Simulation summary

We ran r2SCAN+U on BiMg3V16O36 (space group P1) (remark: the magnetic order is undecided) and found that its net spin moment is 0.23 μ_B/atom. We ran HSE06 on orthorhombic ZnGeN2 (space group Pna21) and found that its computed minimum direct energy gap is 3.25 eV and its bandgap calculated with spin–orbit coupling (SOC) is 3.25 eV. When ZnGeN2 (Pna21) is measured, the band gap is 3.2 eV and the band gap is 3.2 eV (powder, diffuse reflectance at room temperature). When the (111) facet of Mn2ZnGa (space group P4/mmm) is calculated with RPBE (remark: on (111), next to Mn and Zn), the final-state energy EFS for N2 dissociation (adjacent fragments, RPBE) is -0.18 eV. When Cr on Zr's site in MgZrO3 (space group R3c) is calculated with r2SCAN, against HSE06's band edges, the donor ionisation energy (EC − ED) is 4.37 eV, the acceptor charge transition level referenced to the VBM is 2.63 eV and the ionisation energy of the defect's deepest level with respect to the closer band edge is 2.63 eV.